r²SCAN+U gives Cr1 F3 In1 [P4/mmm, no. 123] a magnetic moment of 0.0 μB per atom.

HSE06+D3 gives Bi1 S2 Tl1 [R-3m, no. 166] a magnetic moment of 0.0 μB per atom.

r²SCAN+U gives Al1 Co1 La2 O6 [R-3, no. 148] a magnetic moment of 0.0 μB per atom.

r²SCAN+rVV10 predicts that F2 Na1 [P21/m, no. 11] has a magnetic moment of 0.0 μB per atom.

r²SCAN+rVV10 predicts that Cr1 F6 Si1 [P-1, no. 2] has a magnetic moment of 0.5 μB per atom.

PBE gives B1 Ge3 Ta4 W1 [P-31m, no. 162] a magnetic moment of 0.0 μB per atom.

r2SCAN predicts that H7 La1 Na1 Tc1 [P-421m, no. 113] has a magnetic moment of 0.0 μB per atom.

r²SCAN+rVV10 predicts that Bi1 Eu1 O3 [P4/nmm, no. 129] (remark: the magnetic order is undecided) has a magnetic moment of 1.2 μB per atom.

r2SCAN gives Eu1 Ir4 Th1 [F-43m, no. 216] (remark: the magnetic order is undecided) a magnetic moment of 1.1 μB per atom.

r2SCAN predicts that B1 Cs1 S3 Zn1 [Ama2, no. 40] has a magnetic moment of 0.0 μB per atom.

r2SCAN gives Ge1 O4 Rb4 [P21/c, no. 14] a magnetic moment of 0.0 μB per atom.

r2SCAN gives Bi3 F1 O4 [P2/c, no. 13] a magnetic moment of 0.0 μB per atom.

r²SCAN+rVV10 gives Cl4 Cr2 Ni1 S2 [P-1, no. 2] (remark: the magnetic order is undecided) a magnetic moment of 0.4 μB per atom.

r2SCAN gives B1 F1 O1 [Pca21, no. 29] a magnetic moment of 0.0 μB per atom.

PBE predicts that Ce1 Cu1 Ge1 [P63/mmc, no. 194] has a magnetic moment of 0.3 μB per atom. Experiment gives it a saturation moment per atom of 0.4 μB (powder, 4.2 K, magnetization to 35 T extrapolated to zero field).

r²SCAN+rVV10 predicts that Cd1 F6 Mg2 [R-3, no. 148] has a magnetic moment of 0.0 μB per atom.